First-principles data

| Crystal | Symmetry | Method | Theoretical energy gap [eV] | experiment |
|---|---|---|---|---|
| Cs5Cd4As2Te2I3 | P4/mmm | r2SCAN+rVV10 | 1.69 | - |
| senarmontite (Sb2O3) | - | HSE06 | 4.34 | band gap = 4.2 eV (senarmontite) |
| BaSrAlTaO6 | F-43m | HSE06 | 5.25 | - |
| MnBe | No. 221 | r2SCAN | 0.00 | - |
| millerite (NiS) | No. 160 | r2SCAN | 0.00 | NiS (hexagonal NiAs-type, low-temperature phase, P63/mmc): band gap = 0.15 eV (single crystal, optical reflectivity) |
| LiCl·H2O | No. 63 | HSE06 | 5.62 | - |
| Zr2FeAl3 | No. 166 | r2SCAN | 0.00 | - |
| ScInO2 | No. 166 | HSE06 | 0.00 | - |
| BaBiMn3AlO7 | P31c | HSE06 | 3.25 | - |
| NaBaAgSiO4 | No. 19 | r2SCAN | 2.75 | - |
| GdCu18In9Ga8O36 | No. 156 | HSE06 | 1.94 | - |
| Cs4Bi2O5 | No. 12 | HSE06 | 3.52 | - |
| Na7EuBe8SiO4(AsO4)7 | No. 5 | HSE06 | 2.21 | - |
| YBiSeS2 | No. 160 | HSE06 | 1.65 | - |
| BeGa2O4 | No. 62 | HSE06 | 5.46 | - |
| orthorhombic Sc2W3O12 | - | HSE06 | 5.85 | - |
| ZnWN2 | No. 194 | HSE06 | 0.00 | - |
| Bi8In3IrTa3SbO28 | P1 | HSE06 | 2.36 | - |
| YNi3Zn9 | C2/m | r2SCAN | 0.00 | - |
| InTh2N3 | No. 156 | HSE06 | 1.57 | - |
| In2TeSe2 | No. 109 | HSE06 | 2.20 | - |
| CsTl3Mo2O8 | P-3m1 | r2SCAN+rVV10 | 3.38 | - |
| Nb2KrF12 | P-1 | HSE06 | 5.59 | - |
| Mg24Zn4CrV3O32 | P4/mmm | r2SCAN+U | 0.77 | - |